1. Al2 Ga1 La1 Pd1 (Imm2, #44): DFT (PBEsol) lowest zone-centre optic mode frequency (negative when imaginary) 75.59 cm^-1, λ 0.460, 300 K electron mean free path 5.974 nm
2. alpha-Zn2V2O7 (C2/c): HISS calculated band gap Eg 4.68 eV
3. 3R-NbSe2 (R3m): vdW-DF-cx V/N 21.5 Å³ per atom [experimental value: volume = 21.62 Å³/atom (diffraction)]
4. Ca1 K1 Sb1 (P4/nmm, #129): PET-OMat-S (machine-learned potential) bulk modulus B 19 GPa
5. Hf1 Mo1 N4 Zr2 (P6̄m2, #187): DFT (PBEsol) formation energy -1.43 eV per atom
6. Ag1 Al2 Cu1 (I4/mmm, #139), using the AgCuZn₂ cell parameters: DFT (LDA) electronic density of states near the Fermi level (within about 0.2 eV) 0.372 states/eV per atom, average vF 8.758 10⁵ m/s
7. Ra2PdO3 (Immm): DFT (LDA) electronic density of states near the Fermi level (within about 0.4 eV) 0.271 states/eV per atom
8. Ba8 Ge1 O16 Si3 (Pm, #6): DFT (PBEsol) ε∞ (isotropic average) 3.694, long-wavelength refractive index n∞ averaged over polarisation directions 1.922
9. InB3As2Sb2 (P-4m2), on the lattice of InB3P2Sb2: PET-MAD-S 1.6 (machine-learned potential) (remark: without LO-TO splitting) highest-frequency Γ mode without LO–TO splitting 679 cm^-1
10. Rb4 Se1 Te1 (R3̄m, #166), (112̄0) biaxial strain, ε = -3.6%: DFT (PBEsol) strain energy per atom 8.833 meV atom⁻¹, half-trace of the in-plane stress tensor (compression negative) -0.888 GPa
11. Bi1 Lu2 Te1 (R3̄m, #166): SevenNet-l3i5 (machine-learned potential) V/N 29.4 Å³ per atom
12. C6 Si3 Ta2 Ti1 (P3m1, #156): DFT (PBEsol) electronic density of states near the Fermi level (within about 0.4 eV) 0.310 states/eV per atom, Hill-averaged shear modulus GH 83.28 GPa, Hill-averaged Young's modulus 220.0 GPa, elastic constant C11 371.8 GPa, elastic constant C12 122.0 GPa, elastic constant C13 123.5 GPa